| Crystal | Space group | Case | measured | Method | Remark | Result |
|---|---|---|---|---|---|---|
| RuNi3Si4 | #6 | under biaxial strain of +1% in the (001) plane, other dimensions fixed | - | GFN1-xTB (tight binding) | - | strain energy per atom 2.391 meV per atom; average in-plane stress (tensile positive) 2.300 GPa |
| HfZrTi2O8 | Pmm2 | +3% shear strain between [001] and [010] | - | PBEsol | - | m_h* (harmonic average over directions) 1.752 m_0; strain energy per atom 0.985 meV per atom; τ_shear 0.840 GPa |
| NbN | P63mc | - | NbN (Fm-3m): volume 10.47 Å³/atom (diffraction) | PBE | - | cell volume per atom 13.2 Å³/atom |
| MgCd4ZnTe6 | #8 | under biaxial strain of +1% in the (001) plane, other dimensions fixed | - | r²SCAN | - | m_h* (harmonic average over directions) 0.253 m_0 |
| AuAlTeSe | Pmm2 | at 2 GPa | - | PBEsol+D3(BJ) | - | cell volume per atom 21.4 Å³/atom |
| Ga3AlN4 | Cm | -1% biaxial strain in the (010) plane | - | SevenNet-l3i5 (machine-learned potential) | - | cell volume per atom 11.3 Å³/atom |
| Al3Sb2As | I-4m2 | - | - | PBE | doubtful | static dielectric constant κ 13.7 |
| LuZn3PAs2 | #187 | +1% uniaxial deformation along [0001], cell otherwise fixed | - | LDA | - | CBM effective mass 0.09 m_0 |
| ZrTiWSi6 | #3 | +0.75% isotropic strain within the (001) plane | - | rev-vdW-DF2 | - | electronic density of states near the Fermi level (within about 0.2 eV) 0.259 states/eV per atom |
| Hf3GeO8 | P-43m | +2% biaxial strain in the (111) plane | - | PBE | - | average in-plane stress (tensile positive) 5.664 GPa |
| YAlO3 | #148 | +1.5% isotropic strain within the (0001) plane | - | GLLB-SC | - | computed direct band gap 8.351 eV |
| AlCu | #166 | - | AlCu (η, C2/m): density 5.31 g/cm³ | PBE | - | ρ 5.416 g/cm^3; mean nearest-neighbour distance 2.616 Å; length of lattice vector a 2.788 Å; c-axis length 12.37 Å; average distance from the Al site to its 12 nearest neighbors 2.702 Å |
| Sr2TiRuO6 | P4/mmm | at 4 GPa | - | PBE | - | electronic density of states near the Fermi level (within about 0.2 eV) 0.338 states/eV per atom |
| BiSeCl | #62 | at 6 gigapascals | - | PBE | without LO-TO splitting | maximum zone-center phonon frequency (no LO-TO splitting) 225 cm-1 |
| HfZr5O6 | P-6 | - | - | PBE | - | electronic density of states near the Fermi level (within about 0.4 eV) 0.082 states/eV per atom |
| FeB-type HfSi | - | - | formation enthalpy -142 kJ/mol, or -0.737 eV/atom (298 K) | PBE | doubtful: it includes the strain energy of another functional's geometry | enthalpy of formation -0.80 eV/atom |
| Cd2CrO4 | #139 | - | - | r²SCAN | - | electronic density of states near the Fermi level (within about 0.2 eV) 0.307 states/eV per atom; spin polarization around the Fermi energy 99.53 %; largest local magnetic moment (spin contribution) 2.023 μ_B |
| Rb4GaVF12 | P-3m1 | - | - | PBEsol | - | length of lattice vector a 5.913 Å; c-axis length 10.19 Å; ρ 3.717 g/cm^3; mean nearest-neighbour distance 2.048 Å |
| ordered Ga0.5Al0.5Sb | #156 | - | - | PBE | doubtful: the gap is so narrow that the bands may be crossed or inverted | computed band-gap energy 0.06 eV |
| cubic BaTiO3 | #221 | +0.75% [110]/[001] shear strain | unstrained BaTiO3 (Pm-3m): band gap 3.41 eV (thermal gap from high-temperature equilibrium conductivity (above 600 C), conductivity minimum vs PO2) | GW (G0W0 from PBE) | - | computed band-gap energy 3.02 eV |
| NiNbO4 | #13 | - | - | PBEsol | - | cell volume per atom 10.1 Å³/atom |
| Au2Ag3In5Sn2 | #8 | +1% isotropic strain within the (001) plane | - | PBEsol | - | computed band-gap energy 0.00 eV |
| K4HgCS | #160 | +2% isotropic strain within the (0001) plane | - | PBEsol | - | length of lattice vector a 5.480 Å; c-axis length 24.86 Å; ρ 3.090 g/cm^3; mean nearest-neighbour distance 2.703 Å; minimum distance from Hg to its nearest neighbors 1.994 Å; maximum first-shell Hg–neighbour separation r_max 1.994 Å |
| ordered Cd0.5Zn0.5S0.75Se0.25 | #156 | - | - | PBEsol | - | elastic stiffness constant C13 44.81 GPa; elastic stiffness constant C33 119.2 GPa; elastic stiffness constant C44 18.22 GPa; Hill-averaged Poisson ratio 0.348; longitudinal acoustic velocity (polycrystalline average) 4.418 km s⁻¹; v_t (polycrystal) 2.134 km s⁻¹ |
| PdNiSi2 | Pmm2 | - | - | PBEsol | - | cell volume per atom 12.7 Å³/atom |
| 1:2 ordered perovskite Ba3MgNb2O9 | - | at 2.5 gigapascals | Ba3MgNb2O9 (P-3m1) at ambient pressure: volume 13.64 Å³/atom (diffraction) | PBEsol | - | cell volume per atom 13.3 Å³/atom |
| InGaAlN3 | #156 | - | - | PET-OMat-S (machine-learned potential) | - | VRH shear modulus G 85.98 GPa; VRH-averaged elastic modulus E 217.2 GPa; elastic stiffness constant C11 280.0 GPa; elastic stiffness constant C12 87.38 GPa; elastic stiffness constant C13 74.05 GPa; elastic stiffness constant C33 346.5 GPa |
| ordered W0.5Mo0.5S2 | - | free-standing 2D crystal, uniaxial ΔL/L_0 = +2% along the in-plane direction orthogonal to a shortest lattice vector | - | HSE03 | - | computed direct band gap 2.091 eV |
| ordered WGe0.5Si1.5 | #65 | at 2.5 gigapascals | - | PBEsol | - | length of lattice vector a 4.550 Å; b-axis lattice constant 7.880 Å; c-axis length 9.102 Å; ρ 10.68 g/cm^3; mean nearest-neighbour distance 2.595 Å; minimum distance from Si to its nearest neighbors 2.583 Å |
| SrHfSe3 | #221 | - | - | LAK | without LO-TO splitting | maximum zone-center phonon frequency (no LO-TO splitting) 212 cm-1 |
| MgO | #225 | - | volume 9.28 Å³/atom (77 K, diffraction) | PBE | - | cell volume per atom 9.6 Å³/atom |
| TiN | #225 | at the lattice parameters of ZrN | - | LDA | - | mean nearest-neighbour distance 2.265 Å; average distance from the Ti site to its 6 nearest neighbors 2.265 Å |